crystal	symmetry	case	theory	V/N [Å3/atom]	experiment
AlBP2	P3m1	at 10 GPa	LC-ωPBE	14	-
ZnAlBiTe	R3m	-	LDA	29	-
PdRuGe	P6_3/mmc	-	optB88-vdW	15	-
Ir2PbGe	P-6m2	-	r2SCAN	19	-
K2PdO2	Immm	-	optB88-vdW	16	-
ordered Fe3Sn0.5Ge0.5	P4/mmm	-	HSE06	14	-
L21 FeCo2Ga	-	-1.5% uniaxial deformation along [111]	r2SCAN	11	unstrained FeCo2Ga (Fm-3m): volume 11.80 Å³/atom (diffraction)
NaRbTe	F-43m	-	WC	42	-
TeSe2	R-3m	+1% equibiaxial strain in (0001)	vdW-DF-C09	28	-
Cd3Zn3S2Se4	P3m1	-1.6% uniaxial deformation along [1-100]	PET-OMat-S (machine-learned potential)	25	-
ZnSiN2	R-3m	+1% uniaxial deformation along [11-20]	PET-OMat-S+D3(BJ) (machine-learned potential)	9	-
KAgF6	R-3m	pressure: 1.5 GPa	PBEsol	14	-